Simulation summary

Compound  Symmetry  Case  Theory  Remark  Result  measured
TiVSi2C4  Pm  -  r2SCAN  -  enthalpy of formation -0.13 eV/atom  -
Sc4TiO4  I4/m  -  OFR2  -  near-Fermi-level density of states (DOS, window half-width ≈ 0.2 eV) 0.616 states/eV per atom  -
tetragonal GeO2  -  -  rigid-ion Morse (force field)  -  atomic volume 9.4 Å^3/atom  volume 9.23 Å³/atom (diffraction)
InGaS2Se  Cmc21  -0.75% strain applied along the [010] axis  SevenNet-0+D3(BJ) (machine-learned potential)  without LO-TO splitting  ω_max(Γ) 344 cm-1  -
WGe2  I4/mmm  -  SevenNet-0 (machine-learned potential)  -  lowest zone-centre optic mode frequency (negative when imaginary) 40.96 cm-1  -
TaSn3S5Te2Se  Pm  -  HSE06  doubtful: it includes the strain energy of another functional's geometry  E_mix (ref. TaSn3S5Se3 and TaSn3S5Te3, both Pm) 4.320 meV per atom  -
Cd4HgSSe4  R3m  -  r2SCAN  -  calculated minimum direct band gap 0.498 eV  -
KCuTe  P63/mmc  -  HSE06  -  calculated band-gap energy 1.67 eV  -
AgCuF6  R-3  +1.2% (11-20) biaxial strain  HSE06  -  maximum site-projected spin moment 1.245 Bohr magnetons; strain energy 1.174 meV per atom; ⟨σ_∥⟩ (tension positive) 1.193 GPa  -
BaCaAgAu2  I-4m2  -  r2SCAN  -  atomic volume 26.9 Å^3/atom  -
CsInMo2O8  P-3m1  at the lattice parameters of RbInMo2O8  rev-vdW-DF2+U  -  calculated minimum direct band gap 4.494 eV  -
ZnVO3  Cmcm  -  HISS  -  magnetization M 0.20 μB per atom  -
AuCu3  P63/mmc  -  mBEEF  -  atomic volume 12.7 Å^3/atom  AuCu3 (Pm-3m): volume 13.08 Å³/atom (diffraction)
La2Co4SbAs3  Amm2  -  SevenNet-0 (machine-learned potential)  -  bulk modulus B 75 GPa  -
Rb2CsTeH  P4/mmm  -  HSE06  -  enthalpy of formation -0.73 eV/atom  -
Al5P3Bi2  R3m  -  r2SCAN+D4  -  atomic volume 24.4 Å^3/atom  -
La3AuGa2  P4/mmm  -2.25% (001) biaxial strain  r2SCAN+rVV10  -  atomic volume 26.0 Å^3/atom  -
Nb  Fddd  at 6 GPa  MEAM (force field)  doubtful: it relaxed to a cell whose proportions differ from the given one's by over 8%  atomic volume 17.4 Å^3/atom  Nb (Im-3m) at ambient pressure: volume 18.07 Å³/atom (diffraction)
Al3NPAs  Imm2  -  revTPSS  -  electron effective mass m* 0.18 m_e  -
LuLi2GaS4  I-4  -  r2SCAN  -  atomic volume 22.3 Å^3/atom  -
In2Ga3As4Sb  R3m  -  PBEsol  -  atomic volume 26.0 Å^3/atom  -
FeIr3  P4/mmm  ε_biax = +3.6% in the (110) plane, all other strains zero  PBEsol+DMFT  -  largest long-lived d-shell local moment in the paramagnetic state 1.435 Bohr magnetons; maximum equal-time d-shell moment 2.290 Bohr magnetons; quasiparticle mass renormalisation 1.806  -
PdPtF6  R-3  +0.5% strain applied along the [0001] axis  r2SCAN  -  near-Fermi-level density of states (DOS, window half-width ≈ 0.2 eV) 1.096 states/eV per atom  -
Rb2AlGaSiGe  Cm  -  r2SCANh  -  atomic volume 30.0 Å^3/atom  -